{"formula": "Li2Al2Se3Te", "sg": "C2", "xc": "PET-MAD-S 1.6 (machine-learned potential)", "bulk modulus [GPa]": 35}
{"formula": "GaVO4", "sg": "Cmcm", "xc": "PBEsol", "static dielectric constant": 10.9}
{"formula": "Ti6IrPd", "sg": "I4/mmm", "xc": "r2SCAN+SOC", "formation energy [eV per atom]": -0.43}
{"formula": "TiNb5", "sg": "C2/m", "xc": "optB86b-vdW", "density of states within about 0.2 eV of the Fermi level [states/eV per atom]": 1.569}
{"formula": "K4SiCN4", "sg": "C2/m", "xc": "PBEsol", "remark": "doubtful: the cell and its end members may not have kept one structure", "energy of mixing from K2CN2 and K2SiN2 in the C2/m structure [meV/atom]": 25.40}
{"formula": "NiCuIn4", "sg": "P4/mmm", "xc": "OFR2", "formation energy [eV per atom]": -0.14}
{"formula": "Rb3BiSe4", "sg": "I-43m", "xc": "PBEsol", "lowest optical phonon at the zone centre (negative if imaginary) [cm⁻¹]": 40.97, "birefringence (extraordinary less ordinary index)": 0.000}
{"formula": "AgBiOSe", "sg": "P4/nmm", "case": "-1.5% biaxial strain in the (110) plane", "xc": "LDA", "lowest optical phonon at the zone centre (negative if imaginary) [cm⁻¹]": 41.82}
{"formula": "MgAl2O4 spinel", "sg": "Fd-3m", "case": "-3% biaxial strain in the (110) plane", "observed": "unstrained MgAl2O4 (cubic spinel, Fd-3m): highest zone-centre phonon 782 cm⁻¹ (single crystal, Raman spectroscopy)", "xc": "PBEsol", "remark": "without LO-TO splitting", "highest zone-center phonon frequency [cm⁻¹]": 782}
{"formula": "IrRh3", "sg": "P-6m2", "xc": "rSCAN", "calculated band gap [eV]": 0.00}
{"formula": "Nb2MoCN2", "sg": "Amm2", "xc": "HSE06", "calculated band gap [eV]": 0.00}
{"formula": "CsSnF2Br", "sg": "Cm", "case": "+0.75% uniaxial strain along [010]", "xc": "PBEsol+D3(BJ)", "volume [Å³ per atom]": 27.2}
{"formula": "ordered In0.5Ga0.5Te", "sg": "P3m1", "xc": "LDA (VWN)", "remark": "doubtful: the gap is so narrow that the bands may be crossed or inverted", "calculated smallest direct gap [eV]": 0.084}
{"formula": "ordered In0.5Ga0.5P0.5Sb0.5", "sg": "R3m", "case": "+3.6% uniaxial strain along [0001]", "xc": "r2SCAN+rVV10", "density of states within about 0.2 eV of the Fermi level [states/eV per atom]": 0.077, "energy relative to the unstrained cell [meV/atom]": 11.47, "uniaxial stress, positive in tension [GPa]": 3.690}
{"formula": "Ba2CaPbTe4", "sg": "P2/m", "xc": "r2SCAN", "remark": "doubtful", "hole mass (harmonic mean over directions) [m_e]": 0.635}
{"formula": "BeHgZn2S4", "sg": "R3m", "case": "+1.5% uniaxial strain along [1-100], other dimensions held", "xc": "r2SCAN", "static dielectric constant": 11.2}